{"formula": "CoRhAl₂", "sg": "Fm3̄m, #225", "xc": "DFT (PBEsol)", "enthalpy of formation [eV atom⁻¹]": -0.82}
{"formula": "chalcopyrite magnesium silicon arsenide", "xc": "r²SCAN+rVV10", "remark": "without LO-TO splitting", "highest Γ-point phonon frequency [cm⁻¹]": 396}
{"formula": "SrAuAl", "sg": "Imm2, #44", "xc": "DFT (r2SCAN)", "magnetization M [μ_B/atom]": 0.00}
{"formula": "Li2CoRhO4", "sg": "R-3m", "case": "no spin", "xc": "r²SCAN+rVV10", "enthalpy of formation [eV atom⁻¹]": -1.57}
{"formula": "KZnHF₂", "sg": "P4/mmm, #123", "xc": "r²SCAN+rVV10", "mass density [g/cm^3]": 3.87, "energy relative to the most stable decomposition products [meV per atom]": 58, "cohesive energy [eV atom⁻¹]": 3.32}
{"formula": "cubic Na3SbSe4", "sg": "I-43m", "xc": "DFT (r2SCAN)", "electronic dielectric constant": 5.45}
{"formula": "BaHSCl", "sg": "C2/m, #12", "xc": "vdW-DF-cx", "average volume per atom [Å3/atom]": 27.1}
{"formula": "GaGeSiAs", "sg": "R3m, #160", "xc": "hybrid DFT (HSE06)", "computed bandgap energy [eV]": 1.32}
{"formula": "CsCeCuS₃", "sg": "Cmcm, #63", "xc": "hybrid DFT (HSE06)", "computed bandgap energy [eV]": 1.76}
{"formula": "Zn₃WN₄", "sg": "I4̄2m, #121", "xc": "DD-r²SCANH with spin-orbit coupling", "excess of the smallest direct bandgap over the fundamental bandgap at the DD-r2SCANH level [eV]": 0.12}
{"formula": "Ti5Si3", "sg": "P63/mcm", "xc": "DFT (r2SCAN)", "average volume per atom [Å3/atom]": 15.3, "measured": "volume 15.57 Å³/atom (diffraction)"}
{"formula": "KNaSn₂O₃", "sg": "P1, #1", "xc": "DFT (PBEsol)", "magnetization M [μ_B/atom]": 0.00}